Computed values

When FeCl3 (molysite, R-3) is measured, the density is 2.9 g/cm³ (measured specific gravity). With r2SCANh, we obtain for rhombohedral iron trichloride [R3̄c] a calculated lowest direct bandgap of 2.37 eV and a D_calc of 3.13 g/cm^3.
With PBE, we obtain for CaSO4 [I41/a] a magnetic moment per atom of 0.00 μ_B/atom.
With r²SCAN, we obtain for orthorhombic Rb₂Sr(O₂)₂ [Ibam] a magnetic moment per atom of 0.00 μ_B/atom.
Experiment gives AlPO4 (I-4) a volume of 12.94 Å³/atom (diffraction). With r2SCAN0, we obtain for AlPO4 [I-4] an average volume per atom of 15.4 Å^3/atom.
With r2SCAN+U, we obtain for triclinic LiMnFe₂O₄ [P1] a magnetic moment per atom of 0.50 μ_B/atom.
Calculations on BaSrSF2 [P4/nmm] with r2SCAN+rVV10 yield a magnetic moment per atom of 0.00 μ_B/atom.
With PBE, we obtain for hexagonal Mg₅B₁₄ [P6/mmm] an average volume per atom of 8.9 Å^3/atom.
With r2SCAN+rVV10, we obtain for hexagonal HgSi₂O₄ [P6/mmm] a formation energy per atom of -2.50 eV/atom.